## CSe2 in P42/mnm, at 1.5 GPa
r2SCAN-L results
calculated band gap E_g: 2.0 eV

## PbHfO3 in Ima2
r2SCAN results
average electron effective mass: 0.42 mₑ

## orthorhombic LaY4 in #65
MS-PBEl results
formation enthalpy: 0.0 eV per atom

## tetragonal MgLa3Ce3Sn in #115, +3% biaxial strain in the (110) plane
PBEsol results
a: 4.903 Å
lattice constant c: 9.874 Å
crystallographic density D_x: 6.864 g/cc
average nearest-neighbor distance ⟨d_NN⟩: 3.389 Å
distance from cerium to the closest atom in its first coordination shell: 3.389 Å
maximum first-shell bond length around cerium: 3.543 Å

## monoclinic Sc4GeSe3 in #13, -3% biaxial strain in the (001) plane, other dimensions held
PET-MAD-S 1.6 (machine-learned potential) results
total energy per atom referenced to zero strain: 22.17 meV/atom
average in-plane normal stress (+ tensile, − compressive): -6.038 GPa

## NbS3 in Cmcm
rVV10 results
mean density of states in a window of roughly ±0.2 eV centred on E_F: 0.273 states/eV per atom

## tetragonal SrLa3Mg4 in #123
PET-OMat-S (machine-learned potential) results
Voigt–Reuss–Hill shear modulus: 14.75 GPa
E_VRH: 37.84 GPa
elastic modulus C11: 60.42 GPa
elastic modulus C12: 1.79 GPa
elastic modulus C13: 25.19 GPa
elastic modulus C33: 35.96 GPa

## tetragonal ZrCd2 in #141
r2SCAN results
a: 4.372 Å
lattice constant c: 26.79 Å
crystallographic density D_x: 8.197 g/cc
average nearest-neighbor distance ⟨d_NN⟩: 3.089 Å
distance from cadmium to the closest atom in its first coordination shell: 3.084 Å
maximum first-shell bond length around cadmium: 3.151 Å

## triclinic C17H22B10 in #2, at 2 GPa
r2SCAN+D3(BJ)-ATM results
volume per atom: 8 Å³ per atom
lab value: C17H22B10 (P-1) at ambient pressure: volume = 9.63 Å³/atom (293 K, diffraction)

## Sc3Rh2Pt in P4/mmm, -3% biaxial strain in the (001) plane
PET-OMAD-S (machine-learned potential) results
total energy per atom referenced to zero strain: 9.555 meV/atom
average in-plane normal stress (+ tensile, − compressive): -3.434 GPa

## cubic MnCo in #221, +1.5% uniaxial strain along [001]
PBEsol results
volume per atom: 11 Å³ per atom

## MnBeSe2 in I-42d, on the lattice of MgBeSe2
PBEsol results
net magnetic moment μ: 1.2 μB/atom

## monoclinic HgScAlSe2Te2 in #5
HSE06 results
remark: doubtful: it includes the strain energy of another functional's geometry
formation enthalpy: -0.9 eV per atom

## Co2Cu3Pt3 in Pm
rVV10 results
remark: doubtful: it includes the strain energy of another functional's geometry
formation enthalpy: 0.0 eV per atom

## CaNiGa6 in P4/mmm
optPBE-vdW results
formation enthalpy: -0.3 eV per atom

## Sn2Pb2SeTe3 in C2/m
PET-MAD-S 1.6 (machine-learned potential) results
bulk modulus B: 40 GPa